Simulation summary

[HSE06] trigonal MgZn2SeTe2 (P3m1): theoretical band gap = 1.47 eV
[vdW-DF-cx] K2NiF4-type Ca2SiO4 (I4/mmm), +2% biaxial strain in the (110) plane: theoretical band gap = 4.33 eV
[HSE06@PBE] ferroelectric lithium metaniobate: theoretical band gap = 5.46 eV; vs measured: optical gap 3.72 eV (single crystal, nominally pure, congruent composition (Li-deficient), optical transmission edge)
[GLLB-SC] SnSi4Ge5 (Cm), +1.5% uniaxial strain along [010]: theoretical band gap = 0.63 eV
[HSE03] hexagonal Ba3SeTe2 (P-6m2), in the unit cell of Pb3SeTe2: theoretical band gap = 1.82 eV
[PBE] monoclinic HfSn3O8 (P2/m), (001) plane strained biaxially by -1.2%: theoretical band gap = 1.21 eV
[PW91] tetragonal Na2AuInP2 (P-4m2): theoretical band gap = 0.00 eV
[LDA] half-Heusler yttrium platinum bismuth, (111) plane strained biaxially by -3%: theoretical band gap = 0.00 eV
[WC] trigonal indium sesquioxide (P-3m1): theoretical band gap = 0.66 eV; vs measured: In2O3 (Ia-3): band gap 2.6 eV
[PBEsol] baddeleyite-type hafnium dioxide, shear strain of +5.4% between the [001] and [010] directions: theoretical band gap = 4.09 eV; vs measured: unstrained HfO2 (monoclinic, P21/c): band gap 6.0 eV (approximate)
[PW91] cubic titanium(III) nitride (Fm-3m), in the unit cell of ZrN: theoretical band gap = 0.00 eV; vs measured: unstrained TiN (phase not stated): band gap 0 eV (metallic, no gap)
[r2SCAN] TiWO5 (Pmn21): theoretical band gap = 1.00 eV
[LDA] trigonal ScAl3N4 (P3m1): theoretical band gap = 2.90 eV
[HSE06] hexagonal Cs5NaSe3 (P-62m): theoretical band gap = 1.95 eV
[PBEsol] alpha-lead difluoride (Pnma), (001) plane strained biaxially by +3.6%: theoretical band gap = 4.25 eV; vs measured: unstrained PbF2 (Fm-3m): band gap 5.84 eV (298 K, reflectance)
[HSE06@PBE] Mg6CdZnSe8 (Cmmm), +0.5% biaxial strain in the (100) plane: theoretical band gap = 1.06 eV
[HSE06] tetragonal strontium monoxide (P4/nmm): theoretical band gap = 4.60 eV; vs measured: SrO (Fm-3m): band gap 5.8 eV
[r2SCAN] tetragonal MgReSbBi (I4/mmm): theoretical band gap = 0.00 eV
[LDA] hexagonal FeNbSe4 (P-6m2), +0.75% strain applied along the [11-20] axis: theoretical band gap = 0.00 eV
[LDA] MnP-type CrP (Pnma), +1.5% biaxial strain in the (001) plane, other dimensions held: theoretical band gap = 0.00 eV
[HSE06] InBN2 (P-4m2): theoretical band gap = 1.99 eV
[PBE] orthorhombic lead zirconium oxide (Amm2), at a pressure of 6 GPa: theoretical band gap = 2.59 eV
[rev-vdW-DF2] cubic strontium tin oxide (Pm-3m), +1% strain applied along the [001] axis: theoretical band gap = 0.62 eV; vs measured: unstrained SrSnO3 (Pnma): band gap 3.9 eV (powder, 295 K, UV-Vis-NIR reflectance)
[HSE06@PBE] rhombohedral In2GaAlO6 (R3): theoretical band gap = 3.79 eV
[PBEsol] trigonal Al5InP6 (P31m): theoretical band gap = 1.75 eV
[HSE03] monoclinic Ge3Si3N8 (C2), uniaxial ε_[001] = +2.4%, ε⊥ = 0: theoretical band gap = 4.02 eV
[PBE] tetragonal Pb2HfTiO6 (P4/mmm), at a pressure of 10 GPa: theoretical band gap = 1.68 eV
[HSE06] orthorhombic LaScHf2O7 (Immm), C2 configuration, 67% heteroatomic pairs (remark: doubtful: the cells may differ in a second way, such as a distortion that only some of them made, so their differences needn't come from the stated change): theoretical band gap = 4.99 eV
[LDA] calcite CaCO3 (R-3c): theoretical band gap = 5.04 eV
[PBE0@PBE] orthorhombic Sn3GeO8 (Pmmm): theoretical band gap = 2.87 eV
[r2SCAN0] monoclinic Al3As2Sb (Pm): theoretical band gap = 2.58 eV
[GLLB-SC] α-boric oxide: theoretical band gap = 10.95 eV; vs measured: band gap 9.0 eV (α, hexagonal)